Task: estimate the PET-OMat-S (machine-learned potential) result for TiMo2 (space group I4/mmm).
Answer: wavenumber of the lowest-lying optical phonon at the Brillouin zone centre (negative if imaginary) 203.9 cm^-1

Q: What does LDA give for Mo3VS4Se4 (space group P3m1)?
A: The DOS near E_F (about ±0.4 eV) is 0.208 states/eV per atom, the DOS spin polarization near E_F is -4.52 % and the highest spin moment of any atom is 0.259 μB.

Q: What does revPBE+D3(BJ) give for ZnSiN2 (zinc silicon nitride) (space group Ima2) (remark: doubtful: it includes the strain energy of another functional's geometry)?
A: The heat of formation is -0.43 eV per atom.

Task: estimate the PBEsol result for K4SnS4 (space group P-43m).
Answer: heat of formation -0.96 eV per atom

Q: What does rVV10 give for Sn5C4Ge (space group R3m)?
A: The heat of formation is 0.76 eV per atom.

Task: estimate the PBE result for MgCdZn2S4 (space group Pm) (using the MgCdZn2Se4 cell parameters).
Answer: avg. NN distance r_NN 2.510 Å and mean S-site bond distance (CN = 4) 2.561 Å

Task: estimate the PBE result for W3TaSi8 (space group Immm).
Answer: DOS near E_F (about ±0.4 eV) 0.231 states/eV per atom

Q: What does revPBE give for Sr3Hf2TaO9 (space group P-3m1)?
A: The DOS near E_F (about ±0.4 eV) is 0.187 states/eV per atom.

Q: What does r2SCAN give for a sheet of Nb2S3Se (remark: doubtful)?
A: The electron work function is 6.01 eV.

Q: What does PBE give for baddeleyite-type titanium dioxide?
A: The volume is 9.9 A^3/atom.
As measured, TiO2 (P21/c) has a volume of 8.68 Å³/atom (diffraction).

Task: estimate the GW (G₀W₀@PBEsol) result for K2NiF4-type strontium orthotitanate.
Answer: calculated direct gap E_g,dir 4.134 eV

Q: What does PBEsol give for ScAl4BN6 (space group P3m1) (external pressure of 1.5 GPa)?
A: The lattice parameter a is 3.085 Å, the length of lattice vector c is 14.95 Å, the density is 3.338 g/cm^3, the avg. NN distance r_NN is 1.820 Å, the distance from boron to the closest atom in its first coordination shell is 1.475 Å and the longest B–X distance (X = first-shell neighbor) is 1.475 Å.